Computed values

Task: estimate the rVV10 result for bismuthinite (Bi2S3) [Pnma] (+0.75% biaxial strain in the (100) plane).
Answer: E_strain 0.707 meV atom⁻¹ and mean in-plane stress σ_∥ (positive = tensile) 0.575 GPa

Q: What does DFT (r2SCAN) give for BaCl3S3Sr2Tl3 [Cm, no. 8]?
A: The shortest Sr nearest-neighbour distance is 2.945 Å and the maximum first-shell Sr–neighbour separation r_max is 2.967 Å.

Q: What does DFT (r2SCAN) give for BaInSr [F-43m, no. 216] (remark: doubtful)?
A: The electrical resistivity at 300 K is 88 micro-ohm cm.

Q: What does DFT (r2SCAN) give for Cu3Sn [I4/mmm, no. 139]?
A: The average volume per atom is 14 Å3/atom.
Experiment gives Cu3Sn (Cmcm) a volume of 14.29 Å³/atom (293 K, diffraction).

Task: estimate the SevenNet-l3i5 (machine-learned potential) result for K6OTe2 [Fm-3m, no. 225].
Answer: heat of formation -1.1 eV/atom

Task: estimate the hybrid DFT (HSE06) result for Be2Cd2STe3 [P3m1, no. 156].
Answer: calculated direct band gap 1.219 eV

Task: estimate the DFT (r2SCAN) result for ClF2K [R-3m, no. 166].
Answer: calculated band gap 3.7 eV

Task: estimate the SevenNet-l3i5 (machine-learned potential) result for Ba3La4Se9 [R3].
Answer: heat of formation -2.0 eV/atom

Task: estimate the PET-OMat-S (machine-learned potential) result for La6P2SSe3 [C2, no. 5].
Answer: heat of formation -1.9 eV/atom

Task: estimate the DFT-LDA result for Al2GaP3 [P6_3mc, no. 186].
Answer: calculated direct band gap 1.755 eV

Q: What does hybrid DFT (HSE06) give for Al4GaInN4P2 [Cm, no. 8]?
A: The electronic DOS in a window of about ±0.4 eV centered on the Fermi energy is 0.039 states/eV per atom, the shear modulus (VRH average) is 68.61 GPa, the modulus of elasticity (Hill average) is 176.3 GPa, the maximum zone-centre vibrational frequency of the computational cell is 731.6 cm-1, the energy relative to the composition-weighted average of InAl2N2P and GaAl2N2P in their P3m1 forms is -1.189 meV atom⁻¹ and the Poisson's ratio (Voigt–Reuss–Hill average) is 0.285.

Q: What does DFT (PBEsol) give for AgS2Sc [C2, no. 5]?
A: The hole effective mass (harmonic mean over directions) is 0.601 m₀, the shear modulus (VRH average) is 24.54 GPa, the modulus of elasticity (Hill average) is 66.07 GPa, the Poisson's ratio (Voigt–Reuss–Hill average) is 0.346 and the polycrystalline longitudinal sound velocity is 4.676 km s⁻¹.

Task: estimate the DFT (PBEsol) result for AlBGaLaMn2 [P4mm, no. 99].
Answer: calculated band gap 0.0 eV

Q: What does optPBE-vdW give for Ge2Pb2Sn [Cm, no. 8]?
A: The electronic DOS in a window of about ±0.2 eV centered on the Fermi energy is 0.235 states/eV per atom.

Q: What does DFT-LDA give for NiAs-type CoS [P6_3/mmc, no. 194]?
A: The electronic DOS in a window of about ±0.2 eV centered on the Fermi energy is 0.793 states/eV per atom and the average band velocity magnitude at E_F is 3.226 10⁵ m/s.

Q: What does DFT (r2SCAN) give for Sc2SiTe [R-3m] (+1% biaxial strain in the (10-10) plane)?
A: The average volume per atom is 23 Å3/atom.

Q: What does LDA+SOC give for SSeSr4Te2 [Cmmm, no. 65]?
A: The polycrystalline longitudinal sound velocity is 4.136 km s⁻¹, the polycrystalline transverse sound velocity is 2.407 km s⁻¹ and the Debye temperature from elastic constants is 252.6 K.

Q: What does hybrid DFT (HSE06) give for BaNb2O6 [C2/m, no. 12]?
A: The heat of formation is -3.0 eV/atom.

Q: What does PET-OMAD-S (machine-learned potential) give for Ta3W [P4/mmm, no. 123] (remark: without LO-TO splitting)?
A: The highest-frequency Γ mode without LO–TO splitting is 190 cm-1.

Task: estimate the DFT (PBEsol) result for Br2Cl4K2Mn [I4/mmm, no. 139] (+1.2% biaxial strain parallel to (001)) (remark: without LO-TO splitting).
Answer: highest-frequency Γ mode without LO–TO splitting 345 cm-1

Q: What does DFT (PBEsol) give for Ag2CdVS2Te2 [Fmm2]?
A: The magnetic moment per atom is 0.1 μB per atom.

Task: estimate the MACE-MPA-0 (machine-learned potential) result for Nb5Ni [Cmmm, no. 65] (-2% biaxial strain parallel to (001)).
Answer: lowest optical-branch frequency at the BZ center (negative for an imaginary mode) 97.11 cm-1

Task: estimate the DFT (r2SCAN) result for Hf2KO6Sr [P4/mmm, no. 123].
Answer: heat of formation -3.2 eV/atom

Task: estimate the PET-OMat-S (machine-learned potential) result for MgPd2Ru [P4/mmm, no. 123].
Answer: lowest optical-branch frequency at the BZ center (negative for an imaginary mode) 105.1 cm-1

Task: estimate the DFT (PBEsol) result for F6SrZn2 [P-31m, no. 162] (-2% strain applied along the [1-100] axis).
Answer: average volume per atom 14 Å3/atom

Task: estimate the DFT (PBEsol) result for Ca2FN2 [C2/c, no. 15] (+2% biaxial strain parallel to (001)).
Answer: average volume per atom 15 Å3/atom

Q: What does LAK give for MgTa2Zr [P4mm, no. 99] (keeping the MgHf2Zr lattice)?
A: The electronic DOS in a window of about ±0.2 eV centered on the Fermi energy is 0.999 states/eV per atom and the average band velocity magnitude at E_F is 2.520 10⁵ m/s.

Q: What does DFT (r2SCAN) give for SiTiZr [I4/mmm, no. 139] (+1.2% biaxial strain parallel to (001))?
A: The average volume per atom is 18 Å3/atom.

Task: estimate the hybrid DFT (HSE06) result for BaSi2 [P6_3/mmc, no. 194].
Answer: calculated band gap 0.0 eV
Measurements on BaSi2 (orthorhombic) find a band gap of 1.3 eV (polycrystal, resistivity vs temperature).

Q: What does DFT (PBEsol) give for NbFe4Pd [F-43m]?
A: The electronic DOS in a window of about ±0.2 eV centered on the Fermi energy is 1.022 states/eV per atom, the spin polarization near the Fermi level is -23.54 %, the shear modulus (VRH average) is 116.6 GPa, the modulus of elasticity (Hill average) is 297.4 GPa, the elastic stiffness coefficient c11 is 350.6 GPa and the elastic stiffness coefficient c12 is 156.1 GPa.

Task: estimate the HSE03 result for LaIr2B2N [I4/mmm].
Answer: electronic DOS in a window of about ±0.2 eV centered on the Fermi energy 0.114 states/eV per atom, shear modulus (VRH average) 105.4 GPa, modulus of elasticity (Hill average) 276.6 GPa, elastic stiffness coefficient c11 358.3 GPa, elastic stiffness coefficient c12 197.7 GPa and elastic stiffness coefficient c13 181.5 GPa

Q: What does PET-OMat-S (machine-learned potential) give for Ba2MnO6Te [Fm-3m, no. 225] (remark: not the ground state; without LO-TO splitting)?
A: The highest-frequency Γ mode without LO–TO splitting is 646 cm-1.